TiSnO4 (P-421m) by DD-RSH-CAM with spin-orbit coupling => theoretical band gap 4.62 eV
Sn2O3 (R-3) by evGW0 => theoretical band gap 4.11 eV
MgGeO3 (R3c) by DFT-HSE06 => theoretical band gap 4.64 eV [lab value: MgGeO3 (Pbca): optical gap = 5.68 eV (polycrystal, 295 K, diffuse reflectance)]
Li3AgNb8O22 (P1) by r2SCANh => theoretical band gap 3.67 eV
Nd4AlSe3 (I4/mmm) by r2SCAN+rVV10 (remark: 4f levels left out) => theoretical band gap 0.00 eV
Ge2TeSe (Pm) by DFT-HSE06 => theoretical band gap 0.20 eV
matlockite (PbClF) by G0W0 with spin-orbit coupling => theoretical band gap 5.08 eV [lab value: band gap = 5.2 eV (single crystal, reflection spectroscopy)]
gurimite (Ba3V2O8) by DFT-HSE06 => theoretical band gap 5.38 eV [lab value: optical gap = 3.57 eV (powder, diffuse reflectance edge)]
perovskite HoScO3 by r2SCAN+rVV10 (remark: 4f levels left out) => theoretical band gap 5.12 eV [lab value: HoScO3 (Pnma): band gap = 5.95 eV (film, ellipsometry)]
CuZn2GaS4 (I-42m) by an optimally tuned hybrid with spin-orbit coupling => theoretical band gap 3.15 eV
Ho2Mn2Co15 (R-3m) by DFT-r2SCAN (remark: 4f levels left out) => theoretical band gap 0.00 eV
In2S3 (R-3c) by DFT-HSE06 => theoretical band gap 1.46 eV [lab value: In2S3 (I41/amd): band gap = 2.1 eV]
CuGa(SO4)2 (C2/m) by DFT-HSE06 => theoretical band gap 4.13 eV
Lu4Zr3O12 (P-1) by DFT-r2SCAN => theoretical band gap 4.59 eV
Ba4CdSn11O16 (Pm) by r2SCANh => theoretical band gap 1.59 eV
MgBe15Te8S8 (C2) by r2SCANh => theoretical band gap 3.12 eV
Na2AuSb (Cmcm) by r2SCANh => theoretical band gap 0.88 eV
YTa3O9 (P21/m) by DD-r2SCANH with spin-orbit coupling => theoretical band gap 5.58 eV
Cu2InGaS4 (I-4) by DFT-HSE06 => theoretical band gap 1.67 eV
MgCd3Se4 (P-43m) by G0W0 with spin-orbit coupling => theoretical band gap 2.26 eV
K2ZnS2 (Ibam) by DFT-HSE06 => theoretical band gap 3.91 eV [lab value: optical gap = 3.9 eV (powder, diffuse reflectance)]
Mg4TeSe3 (R-3m) by DFT-HSE06 => theoretical band gap 1.15 eV
Mg2Cd3Se5 (I-4m2) by DFT-HSE06 => theoretical band gap 2.19 eV
Cd4TeS3 (P-43m) by HSE06+D3 => theoretical band gap 1.69 eV
InHf3N2 (P63/mmc) by r2SCAN+rVV10 => theoretical band gap 0.00 eV
Y3BiO6 (R-3) by r2SCANh => theoretical band gap 3.78 eV
c-BP by DFT-HSE06 => theoretical band gap 1.95 eV [lab value: band gap = 2.0 eV (298 K)]
BiInO4 (Cmmm) by r2SCAN+rVV10 => theoretical band gap 0.00 eV
CuMg2GaS4 (I-42m) by HSEsol => theoretical band gap 2.97 eV
Au2S (Pn-3m) by DD-r2SCANH with spin-orbit coupling => theoretical band gap 2.77 eV
Sr8V6O19 (C2/m) by DFT-HSE06 => theoretical band gap 0.00 eV
YGaSe3 (Cmc21) by DFT-HSE06 => theoretical band gap 2.11 eV